Calculations on Te-I with revPBE+D3(BJ) (remark: without LO-TO splitting) yield a maximum zone-center phonon frequency (no LO-TO splitting) of 128 cm⁻¹. Measurements on it find a highest zone-centre phonon of 141 cm⁻¹ (Raman at room temperature).

With LDA, we obtain for MgScSe$_{2}$I in #119 (pressurized to 3 GPa) (remark: without LO-TO splitting) a maximum zone-center phonon frequency (no LO-TO splitting) of 338 cm⁻¹.

With rev-vdW-DF2, we obtain for AlB$_{2}$N$_{3}$ in #167 (remark: without LO-TO splitting) a maximum zone-center phonon frequency (no LO-TO splitting) of 1181 cm⁻¹.

With rVV10, we obtain for AlB5P6 in P-62m (remark: without LO-TO splitting) a maximum zone-center phonon frequency (no LO-TO splitting) of 974 cm⁻¹.

Calculations on BiCuSeO in P4/nmm (at 8 GPa) with PET-OMat-S+D3(BJ) (machine-learned potential) (remark: without LO-TO splitting) yield a maximum zone-center phonon frequency (no LO-TO splitting) of 467 cm⁻¹.

Calculations on Cu$_{2}$NF in #115 with PBE (remark: without LO-TO splitting) yield a maximum zone-center phonon frequency (no LO-TO splitting) of 633 cm⁻¹.

Calculations on Ge$_{5}$Si in #44 (+1% (001) biaxial strain) with r²SCAN (remark: without LO-TO splitting) yield a maximum zone-center phonon frequency (no LO-TO splitting) of 389 cm⁻¹.

Calculations on Ti$_{2}$NiAl$_{5}$ in #3 with EAM (force field) (remark: without LO-TO splitting) yield a maximum zone-center phonon frequency (no LO-TO splitting) of 330 cm⁻¹.

Calculations on SrBaZr$_{2}$O$_{6}$ in #38 with rigid-ion Morse (force field) (remark: doubtful; without LO-TO splitting) yield a maximum zone-center phonon frequency (no LO-TO splitting) of 871 cm⁻¹.

Calculations on VCo$_{3}$Si$_{4}$ in #146 with SevenNet-l3i5 (machine-learned potential) (remark: without LO-TO splitting) yield a maximum zone-center phonon frequency (no LO-TO splitting) of 424 cm⁻¹.

Calculations on GaBP2 in R3m (+0.8% biaxial strain in the (0001) plane) with PET-OMat-S (machine-learned potential) (remark: without LO-TO splitting) yield a maximum zone-center phonon frequency (no LO-TO splitting) of 711 cm⁻¹.

With PBE, we obtain for NaSnP in #186 (+3% (10$\bar{1}$0) biaxial strain) (remark: without LO-TO splitting) a maximum zone-center phonon frequency (no LO-TO splitting) of 301 cm⁻¹.

Calculations on AgS3 in Im-3m with PBE (remark: without LO-TO splitting) yield a maximum zone-center phonon frequency (no LO-TO splitting) of 283 cm⁻¹.

With GFN1-xTB (tight binding), we obtain for SiGe in P-6m2 (-0.5% biaxial strain in the (10-10) plane) (remark: without LO-TO splitting) a maximum zone-center phonon frequency (no LO-TO splitting) of 387 cm⁻¹. As measured, Si0.5Ge0.5 (diamond-type random alloy, Fd-3m) has a highest zone-centre phonon of 490 cm⁻¹ (film, 300 K, Raman scattering).

Calculations on Al$_{2}$NP in #156 with PBE (remark: without LO-TO splitting) yield a maximum zone-center phonon frequency (no LO-TO splitting) of 722 cm⁻¹.

With Stillinger-Weber (force field), we obtain for Zn2SSe in P-4m2 (+1.5% biaxial strain in the (001) plane) (remark: without LO-TO splitting) a maximum zone-center phonon frequency (no LO-TO splitting) of 434 cm⁻¹.

With PBEsol, we obtain for MgAlCH in P4/mmm (+1.5% uniaxial strain along [110], other dimensions held) (remark: without LO-TO splitting) a maximum zone-center phonon frequency (no LO-TO splitting) of 909 cm⁻¹.

With PBEsol, we obtain for CdZnTe2 in P-4m2 (-2.4% biaxial strain in the (110) plane) (remark: without LO-TO splitting) a maximum zone-center phonon frequency (no LO-TO splitting) of 179 cm⁻¹.

Calculations on TiW in #65 (+3% strain applied along the [010] axis) with r²SCAN (remark: without LO-TO splitting) yield a maximum zone-center phonon frequency (no LO-TO splitting) of 237 cm⁻¹.

With r²SCAN, we obtain for ScInN2 in P4/mmm (remark: without LO-TO splitting) a maximum zone-center phonon frequency (no LO-TO splitting) of 523 cm⁻¹.

Calculations on Ca2LaO6Ru in R-3 with SevenNet-l3i5 (machine-learned potential) (remark: without LO-TO splitting) yield a maximum zone-center phonon frequency (no LO-TO splitting) of 659 cm⁻¹.

With PBE, we obtain for Sr$_{2}$ZrTiO$_{6}$ in #123 (pressurized to 15 GPa) (remark: without LO-TO splitting) a maximum zone-center phonon frequency (no LO-TO splitting) of 886 cm⁻¹.

With SevenNet-0+D3(BJ) (machine-learned potential), we obtain for a two-dimensional structure of ZrS$_{2}$ (remark: without LO-TO splitting) a maximum zone-center phonon frequency (no LO-TO splitting) of 320 cm⁻¹.

With PET-OMat-S (machine-learned potential), we obtain for PbMgSSe in #160 (remark: without LO-TO splitting) a maximum zone-center phonon frequency (no LO-TO splitting) of 323 cm⁻¹.